With AM05, we obtain for Rb2Cu2HfS4 [C222] a mean atomic volume of 24 Å^3/atom. With r2SCAN+rVV10, we obtain for ZnP2 [P-3m1] a mean atomic volume of 16 Å^3/atom. When ZnP2 (P43212) is measured, the volume is 19.82 Å³/atom (diffraction). With DFT-LDA, we obtain for Cd2STe [Pmn21] (at 1 gigapascals) a mean atomic volume of 28 Å^3/atom. With r2SCAN meta-GGA, we obtain for MgZnP [C2/m] a mean atomic volume of 18 Å^3/atom. Calculations on Ba2GaTaO6 [P4/mmm] with DFT (PBEsol) yield a mean atomic volume of 13 Å^3/atom. Calculations on KTaO3 [Cmmm] with r2SCAN meta-GGA yield a mean atomic volume of 13 Å^3/atom. When KTaO3 (Pm-3m) is measured, the volume is 12.69 Å³/atom (298 K, diffraction). With DFT (PBEsol), we obtain for RuNi3Al4 [Im-3m] a mean atomic volume of 12 Å^3/atom. With HSE06 hybrid DFT, we obtain for Mg2EuAs2 [P-3m1] a mean atomic volume of 25 Å^3/atom. With DFT (PBEsol), we obtain for Mo3Ru [Immm] a mean atomic volume of 15 Å^3/atom. With HISS, we obtain for NaMgCuF6 [P312] a mean atomic volume of 12 Å^3/atom. Calculations on YScIn2N4 [P-42m] with DFT (PBEsol) yield a mean atomic volume of 16 Å^3/atom. Calculations on Hf3TiRh2 [P4mm] ((001) plane strained biaxially by -0.75%) with PET-OMAD-S (machine-learned potential) yield a mean atomic volume of 17 Å^3/atom. Calculations on ScGe [P21/m] with HSE06 hybrid DFT yield a mean atomic volume of 19 Å^3/atom. Calculations on ScIrGa2 [Cmcm] (at 4.5 gigapascals) with HSE06 hybrid DFT yield a mean atomic volume of 16 Å^3/atom. With PBE0, we obtain for Ga2Al2In3P7 [Imm2] a mean atomic volume of 22 Å^3/atom. Calculations on hexagonal La2O3 [P-3m1] with AM05 yield a mean atomic volume of 16 Å^3/atom. As measured, La2O3 (Ia-3) has a volume of 18.62 Å³/atom (diffraction).